Computed values

monoclinic aluminum iridium sulfide (Al3IrS6) in Cc | r²SCAN+rVV10 | formation energy per atom -0.99 eV/atom
monoclinic nickel gallium silicide (Ni4GaSi7) in Cm | DFT-r2SCAN | shear modulus 96 GPa | tensile modulus 242 GPa
cubic barium yttrium protactinium oxide (Ba2YPaO6) in Fm-3m | r²SCAN+rVV10 | shear modulus 66 GPa | tensile modulus 170 GPa
triclinic AgBHg2Se4 in P1, non-spin-polarized | r²SCAN+rVV10 | V/N 23.5 Å³/atom
double perovskite Ba2O6SbY | DFT-r2SCAN | Eb (hydrogenic donor) 18.19 meV | effective donor Bohr radius aD 18.0 Å | total (electronic + ionic) dielectric constant ε0 for screening of a point charge 21.7
Y3Co in Pnma | DFT-r2SCAN | formation energy per atom -0.03 eV/atom
tetragonal BiMgO6Sb in P42nm | r²SCAN+rVV10 | bulk modulus 167 GPa
monoclinic CeLa2O10Ti2Y in Pm | DFT-HSE06 | calculated bandgap energy 2.31 eV
hexagonal aluminum nitride (AlN) in P6cc | DFT-r2SCAN | calculated bandgap energy 3.77 eV [lab value: AlN (wurtzite, P63mc): band gap = 5.9 eV (300 K)]
tetragonal nickel thorium oxide (Ni2Th13O24) in P4/mmm | DFT-r2SCAN | magnetization M 0.00 μ_B/atom
cubic zirconium carbide (ZrC53) in F-43m | DFT-r2SCAN | theoretical density 3.75 g/cm³ | energy relative to the most stable decomposition products 402 meV atom⁻¹ | cohesive energy 7.21 eV/atom
SrPt4P6 in C2/m | DFT-r2SCAN | theoretical density 8.97 g/cm³ | energy relative to the most stable decomposition products 31 meV atom⁻¹ | cohesive energy 4.97 eV/atom
hexagonal titanium tantalum tin carbide (Ti4Ta2Sn3C4) in P-6m2 | DFT-r2SCAN | formation energy per atom -0.73 eV/atom
orthorhombic Fe5Rh4Al intermetallic in Amm2 | DFT-r2SCAN | V/N 13.0 Å³/atom
rhombohedral nickel cobalt oxide (Ni5Co3O16) in R-3m | DFT-r2SCAN | V/N 10.1 Å³/atom
SrPb2SbAs in R3m, (01-18) surface | r²SCAN+rVV10 (remark: may be polar) | surface energy σ 0.51 J m⁻²
triclinic hafnium oxide (Hf12O23) in P1, (10-1) face | DFT-r2SCAN (remark: may be polar) | surface energy σ 1.56 J m⁻²
La2InAlTa2O10 in C2/c | DFT-r2SCAN | V/N 13.7 Å³/atom
monoclinic HMgP in C2, carriers: holes | HSE06 with spin-orbit coupling where it matters, at 300 K | hole density-of-states effective mass (HSE06) 2.65 mₑ
tetragonal V2Re intermetallic in I4/mmm, (213) face | DFT-r2SCAN | surface energy σ 3.59 J m⁻²
orthorhombic indium sulfide (InS) in Pbca | DFT-r2SCAN | V/N 26.2 Å³/atom [lab value: InS (Pnnm): volume = 23.29 Å³/atom (diffraction)]
trigonal zinc titanium nitride (Zn2Ti4N3) in P-3m1 | DFT-r2SCAN | theoretical density 5.77 g/cm³ | energy relative to the most stable decomposition products 33 meV atom⁻¹ | cohesive energy 5.37 eV/atom | DOS at the Fermi level 0.43 per eV per atom
MnAl2Te4 in I-42m | DFT-HSE06 | formation energy per atom -0.63 eV/atom
monoclinic cerium zirconium nitride (CeZr2N4) in C2/m, (10-2) face | DFT-r2SCAN | surface energy σ 1.46 J m⁻²
Ba3Nb2O7(O2) in P1 | DFT-r2SCAN | magnetization M 0.00 μ_B/atom
rhombohedral S5TeW3 in R3m, (11-20) face | DFT-r2SCAN | surface energy σ 1.64 J m⁻²
rhombohedral actinium hafnium niobium nitride (AcHf2NbN4) in R-3m | DFT-r2SCAN | calculated bandgap energy 0.00 eV
Sr2NiSbO6 in I4/m | DFT-r2SCAN | theoretical density 6.21 g/cm³ | energy relative to the most stable decomposition products 38 meV atom⁻¹ | cohesive energy 4.94 eV/atom
rhombohedral gadolinium hafnium oxide (Gd4Hf3O12) in R3 | DFT-HSE06 | calculated direct band gap 5.50 eV | calculated Eg^SOC 5.40 eV
rhombohedral bismuth indium selenide (Bi3In3Se8) in R-3m | r²SCAN+rVV10 | bulk modulus 52 GPa
orthorhombic CHfInNOSc3Sr in Cmcm, (010) face | DFT-r2SCAN | work function φ 1.85 eV
B4O3N2 in Cmcm, (001) surface | DFT-r2SCAN | VBM depth below vacuum 6.63 eV